SeS (P3221) was studied in r²SCAN, where its bulk modulus equals 12 GPa. Within r²SCAN, PdPt5 (P-3m1) is found to have a bulk modulus of 251 GPa. Within r²SCAN+rVV10, AuPO3 (Pmma) is found to have a bulk modulus of 47 GPa. Measurements on Ba2ZnTeO6 (12-layer polytype, R-3m) find a bulk modulus of 108 GPa (powder, synchrotron X-ray diffraction in a diamond anvil cell with neon). Within r²SCAN+rVV10, Ba2ZnTeO6 (Fm-3m) is found to have a bulk modulus of 138 GPa. Within r²SCAN, La2GaAlN4 (I-4) is found to have a bulk modulus of 136 GPa. Within r²SCAN+rVV10, KNaBi2Se4 (P2/m) is found to have a bulk modulus of 39 GPa. Within r²SCAN, ZnB2O4 (I-42d) is found to have a bulk modulus of 179 GPa. Within r²SCAN, Li4MgZn2S5 (P-4m2) is found to have a bulk modulus of 58 GPa. LiSbS2 (Pnma) was studied in r²SCAN, where its bulk modulus equals 32 GPa. Experimentally, ZrO2 (phase not stated) has a bulk modulus of 212 GPa. Within GGA-PBEsol, anatase-type ZrO2 (I41/amd) is found to have a bulk modulus of 182 GPa. Within r²SCAN+rVV10, AgTiP2S6 (C2) is found to have a bulk modulus of 30 GPa. Within r²SCAN, Sc3ZrCo2Ga2 (Pn-3m) is found to have a bulk modulus of 103 GPa. scheelite-type SrZnF4 was studied in r²SCAN, where its bulk modulus equals 66 GPa. Within r²SCAN, Cu2GaS3 (Imm2) is found to have a bulk modulus of 86 GPa. BeSnAsP (I212121) was studied in r²SCAN+rVV10, where its bulk modulus equals 75 GPa. Within r²SCAN+rVV10, LiAl7As6Se2 (Pmc21) is found to have a bulk modulus of 64 GPa. Within r²SCAN, Pt5Ag4B (P31m) is found to have a bulk modulus of 180 GPa. Within r²SCAN, Ba7LaCo3FeMo4O24 (R3m) is found to have a bulk modulus of 148 GPa. Sc12Co2Ru2IrSn (Immm) was studied in r²SCAN, where its bulk modulus equals 85 GPa. MnTi2O4 (Pnnm) was studied in r²SCAN, where its bulk modulus equals 176 GPa. Within r²SCAN+U, Zn15Ni13Al2O30(OH)2 (Cm) is found to have a bulk modulus of 184 GPa. Within GGA-PBEsol, Nb2S (P4/nmm) is found to have a bulk modulus of 114 GPa. Li3Zn4VS8 (P-4) was studied in r²SCAN, where its bulk modulus equals 49 GPa. Within r²SCAN, Hf2N2Te (P-3m1) is found to have a bulk modulus of 150 GPa. Within r²SCAN, Sr4La2Bi2Mg3NiTa4O24 (P-1) is found to have a bulk modulus of 127 GPa. Within r²SCAN, LaSc18Hf5N24 (I4/mmm) is found to have a bulk modulus of 222 GPa. Within r²SCAN, Mg2Hf (P-3m1) is found to have a bulk modulus of 59 GPa. Within r²SCAN, UCo2Ge2 (I4/mmm) is found to have a bulk modulus of 134 GPa. AgMg2InTe4 (I-42m) was studied in r²SCAN+rVV10, where its bulk modulus equals 41 GPa. Within r²SCAN+rVV10, InGa2S3 (C2/c) is found to have a bulk modulus of 34 GPa. BaZrN2 (P4/nmm) was studied in r²SCAN, where its bulk modulus equals 108 GPa. Within r²SCAN+U, SrV10O15 (Cmce) is found to have a bulk modulus of 172 GPa.